Simulation summary

Compound; Symmetry; Case; Method; Remark; Calculated electronic band gap [eV]; experiment
ordered InSe0.5S0.5; -; sheet, both in-plane lattice constants changed by +2.4%; HSE06@PBE; -; 1.9; -
Nb5C2N3; R-3m, #166; at 8 GPa; DFT (PBEsol); -; 0.0; -
BaB2SnO6; R-3, #148; keeping the SrB2SnO6 lattice; HSE06@PBE; -; 6.3; -
In3AlP2As2; Pmm2; -3% biaxial strain in the (001) plane; HSE06@PBE; -; 1.1; -
WRe2S3Se3; -; sheet; HSE06@PBE; -; 0.8; -
diamond cubic Si; Fd-3m; -; WC; -; 0.5; band gap = 1.1 eV (diamond structure, 0 K)
InAl3O6; R3; -; GW (G₀W₀@PBE); -; 5.8; -
VMoSeTe3; -; sheet, +2.4% biaxial strain in its plane; DFT (PBEsol); -; 0.0; -
titanium telluride TiTe2; -; sheet; HSE03; -; 0.0; -
tetragonal SrTiO3; I4/mcm, #140; -; PBEsol+U; -; 2.2; band gap = 3.2 eV (single crystal, 4.2 K, spectroscopic ellipsometry)
magnesium zinc oxide Mg2ZnO3; P-3m1, #164; +1% isotropic strain within the (11-20) plane; HSE06@PBE; -; 4.8; -
ordered Hf0.5Zr0.5O2; P-4m2, #115; +2.4% biaxial (001) strain at constant perpendicular cell length; DFT (PBE); -; 3.9; -
Ba2NF; P-3m1, #164; +4.5% biaxial (0001) strain at constant perpendicular cell length; DFT (PBEsol); -; 1.3; -
GaSbSe2Te; -; sheet, +1.5% biaxial strain in its plane; DFT-LDA; doubtful: the gap is so narrow that the bands may be crossed or inverted; 0.1; -
ordered In0.5Ga0.5As; P3m1, #156; -1% isotropic strain within the (0001) plane; r²SCANh; -; 0.3; In0.5Ga0.5As (alloy): band gap = 0.8 eV (polycrystal, 100 K, direct, n = 5e16 to 2.5e18 cm-3, photoconductivity)
cesium barium tin iodide Cs2BaSnI6; P4/m, #83; -0.5% isotropic strain within the (001) plane; HSE06@PBE; -; 2.1; -